Simulation summary

Y11Ge10 (I4/mmm, tetragonal), (114) face by DFT-r2SCAN => surface energy 1.15 J m⁻²
Rh2HfSi (Fm-3m) by DFT-r2SCAN => total magnetic moment per atom 0.00 μB per atom
Ni2V2O7 (P2_1/c, monoclinic) by r²SCAN+U, with HSE06's ε∞ => top of the phonon spectrum at Γ with the LO–TO correction applied 1000 cm-1
Ba4In6O13 (Iba2, orthorhombic) by AMSET without the carriers' screening of phonons (r²SCAN's bands fitted to HSE06's, with spin-orbit coupling) => μ_h (AMSET, 900 K) 4 cm² V⁻¹ s⁻¹, AMSET power factor S²σ at optimal hole doping at 900 K 2.0 μW/(cm K²), thermoelectric power from AMSET for 10¹⁹ holes/cm³ at 900 K 381 uV/K, ZT_max (p-type, T = 900 K, κ_ph assumed) 0.16, AMSET-calculated p-type mobility at 900 K along the axis with the second-highest mobility 4 cm² V⁻¹ s⁻¹, Fröhlich scattering rate for holes in the pristine material at 900 K 704.7 per ps
2H-CuAlO2 by HSE06 with independent particles => Abbe number from the HSE06 band structure 16.4, independent-particle optical dielectric constant from the HSE06 band structure 4.22, α at 193 nm based on the HSE06 electronic structure 67.22 per μm [observed: CuAlO2 (R-3m): electronic permittivity = 3.6 (single crystal, along c, refractive index from interference fringes)]
delafossite CuFeO2 (R-3m, rhombohedral) by r²SCAN+U (remark: without scattering by spins) => a-axis lattice thermal conductivity κ_lat at room temperature (r2SCAN+U, phonon BTE) 17.14 W/mK, lattice contribution to the thermal conductivity along b at room temperature (Peierls–Boltzmann equation, r2SCAN with a Hubbard U correction) 17.14 W/mK, c-axis lattice thermal conductivity at room temperature from the Boltzmann transport equation with r2SCAN+U 32.56 W/mK, largest principal value of the r2SCAN+U BTE lattice thermal conductivity tensor at room temperature 32.56 W/mK, average lattice thermal conductivity of the isotopically pure crystal at room temperature (BTE, r2SCAN+U) 22.59 W/mK [observed: thermal conductivity = 6 W/(m K) (304 K), thermal conductivity = 8.6 W/(m K) (301 K)]
HfV2O7 (Pa-3) by r²SCAN+U => calculated bandgap 3.08 eV
Ba2Ga3Sn (P3m1, trigonal), spin-orbit: if heavy by the Boltzmann equation for a metal (on r²SCAN's electron-phonon coupling, with PBEsol's spin-orbit correction) => phonon-limited electrical resistivity at room temperature (r2SCAN, including any spin-orbit correction) 101.95 μΩ·cm, electrical resistivity due to phonon scattering at room temperature along the least resistive direction 69.98 μΩ·cm, maximum-to-minimum directional resistivity ratio 16.87, r2SCAN electron mean free path at room temperature, including any spin-orbit correction 5.2 nm, r2SCAN Drude scattering time τ of electrons at room temperature, including any SOC correction 10.3 fs, r2SCAN square-wire resistivity ρ (w = 8 nm, T = 300 K, any SOC correction included) 97.7 μΩ·cm
Cu2ZnSiTe2S2 (C2, monoclinic) by r²SCAN+rVV10 => a-axis lattice thermal conductivity at room temperature (r2SCAN, phonon BTE) 6.36 W/mK, b-axis lattice thermal conductivity at room temperature from the Boltzmann transport equation with r2SCAN 6.17 W/mK, c-axis κ_lat at room temperature from first-principles Boltzmann transport (r²SCAN) 6.00 W/mK, phonon mean free path at 50% cumulative lattice thermal conductivity at room temperature (BTE, r2SCAN) 124.2 nm, direction-averaged phonon thermal conductivity of the isotopically pure crystal at room temperature from the Boltzmann transport equation with r2SCAN 6.25 W/mK, proportion of heat-carrying phonon scattering due to four-phonon interactions in an r2SCAN BTE calculation at room temperature 12.5 %
LaScZn4 (P6/mmm, hexagonal) by anisotropic Eliashberg theory in r²SCAN => anisotropic Eliashberg T_c (r2SCAN) 1.1 K
HfW (Pm-3m, cubic), (221) face by DFT-r2SCAN (remark: perhaps lowered by a distortion) => surface energy 2.28 J m⁻²
V8O (I4/mmm, tetragonal) by DFT-r2SCAN => total magnetic moment per atom 0.00 μB per atom
ScV2O6 (Cm, monoclinic) by Boltzmann equation in the hybrid HSE06 => wave-like tunneling fraction of κ_L at room temperature from the Boltzmann transport equation with HSE06 17.29 %, average phonon broadening relative to mode frequency at room temperature from the BTE with the HSE06 hybrid functional 4.40 %
spinel MgSc2Te4, (100) face by DFT-r2SCAN => surface energy 0.48 J m⁻²
SiBr2Cl (C2/m, monoclinic) by AMSET without the carriers' screening of phonons (r²SCAN's bands fitted to HSE06's, with spin-orbit coupling) => AMSET-calculated electron mobility μ_e at 600 K 7 cm² V⁻¹ s⁻¹, peak n-type thermoelectric power factor S²σ at 600 K from AMSET 1.7 μW/(cm K²), AMSET thermopower at n = 10¹⁹ cm⁻³ and T = 600 K -382 uV/K, ZT at optimal n-type doping (T = 600 K, assumed κ_L) 0.10, electron drift mobility along the second-best axis at T = 600 K from AMSET 8 cm² V⁻¹ s⁻¹, Fröhlich scattering rate for electrons in the pristine material at 600 K 189.9 per ps
Hf2PbC (P6_3/mmc, hexagonal) by phonons alone in r²SCAN, at 300 K => electron λ_mfp (300 K, r2SCAN) 8.5 nm
AgNO3 (R3m, rhombohedral) by r²SCANh => calculated bandgap 3.13 eV
Pt3Si2 (Cmcm) by r²SCAN, for the best-conducting or the mean polarisation (remark: above a zero of ε1 at 4.19 eV that is too damped to count) => lowest plasmon energy for the most conductive or the average polarisation 21.36 eV
bcc V by DFT-r2SCAN => enthalpy of formation 0.00 eV atom⁻¹
monoclinic AlNbO4 by r²SCAN with the gap of HSE06, with independent particles => largest principal refractive index at 1550 nm 2.02
Mg2CdS3 (Cmc21) by DFT-r2SCAN (remark: without LO-TO splitting) => highest phonon wavenumber at q = 0 (without LO–TO splitting) 348 cm-1
Pd2As (P-62m) by r²SCAN, intrinsic part, bands filled at 300 K => r²SCAN intrinsic SHC for a spin current polarized along its flow direction 11 ħ/e S/cm, spin-Hall conductivity (SHC) at the r²SCAN level 414 ħ/e S/cm
Fe2Co3Ga (P-62m, hexagonal) by DFT-r2SCAN => total magnetic moment per atom 1.72 μB per atom
Ta2VC3 (C2/m) by DFT-r2SCAN => enthalpy of formation -0.62 eV atom⁻¹
MgZr6O12 (R-3, rhombohedral) by r²SCAN+rVV10 => max. atomic moment 0.12 Bohr magnetons, J_s 0.10 T, absolute spin polarisation at the Fermi level 55 %, energy gain of the FM state over the most stable alternative spin configuration 7 meV per magnetic atom
Gd2W3O12 (Pbcn, orthorhombic) by DFT-r2SCAN => bulk modulus K 34 GPa
Pr2Rh2Cu (Cmce), (010) surface by DFT-r2SCAN => work function Φ 2.75 eV
antiperovskite Y3SnC by Meep, on r²SCAN => dense-line contrast of the mask 94.4 %, mask-induced best-focus difference between two pitches 12.7 nm
Cd(SH)Br (P6_3mc, hexagonal) by an optimally tuned hybrid (PBE-based, with a spin-orbit correction) => calculated band gap indirectness (E_dir − E_g) from the optimally tuned hybrid 0.03 eV
Sc4PtGa3 (Pmm2, orthorhombic), (001) face by DFT-r2SCAN => surface energy 1.08 J m⁻²
ScCoSi (Pnma) by r²SCAN+rVV10 => max. atomic moment 0.57 Bohr magnetons, J_s 0.00 T, absolute spin polarisation at the Fermi level 0.00 %, energy gain of the FM state over the most stable alternative spin configuration -6 meV per magnetic atom
SrLaO2Br (Cmcm, orthorhombic) by AMSET without the carriers' screening of phonons (r²SCAN's bands fitted to HSE06's, with spin-orbit coupling) => relative contribution of polar optical phonons to electron scattering in the pure crystal at 900 K 99 %, n-type power factor anisotropy at 900 K (AMSET, best-axis peak over worst-axis value at the same doping) 129.0, n-type PF_max at 900 K (AMSET, best axis) 3.1 μW/(cm K²), AMSET n-type conductivity at 900 K for n = 10¹⁹ cm⁻³ 4 S/cm, electron mobility at n = 10¹⁹ cm⁻³ and 900 K (AMSET) 2 cm² V⁻¹ s⁻¹